Zn3HgS4 (R3m); LDA; cell volume per atom 20.1 Å³/atom
Al2CaC2 (P-3m1); optPBE-vdW; formation energy per atom -0.39 eV/atom
Zr2NaPTe2 (R-3m); MACE-MPA-0 (machine-learned potential); formation energy per atom -1.15 eV/atom
NiRuHf2 (P4/mmm), in the unit cell of Hf2RuRh; HSE06; mean density of states in a window of roughly ±0.2 eV centred on E_F 0.539 states/eV per atom; ⟨v_F⟩ 4.930 10⁵ m/s
CaScGa (P4/nmm); PBEsol; cell volume per atom 25.3 Å³/atom
strontium dioxide (Cmcm), +1.5% strain applied along the [001] axis; r2SCAN+D3(BJ) (remark: without LO-TO splitting); highest phonon wavenumber at q = 0 (without LO–TO splitting) 892 cm⁻¹ [lab value: unstrained SrO2 (I4/mmm): highest zone-centre phonon 865 cm⁻¹ (powder, Raman)]
CuZrMg2 (I4/mmm); EAM (force field); lowest optical-branch frequency at the BZ center (negative for an imaginary mode) 88.64 cm⁻¹
InY5N6 (P2/m), under biaxial strain of +0.8% in the (010) plane; PET-OMat-S (machine-learned potential); lowest optical-branch frequency at the BZ center (negative for an imaginary mode) 78.88 cm⁻¹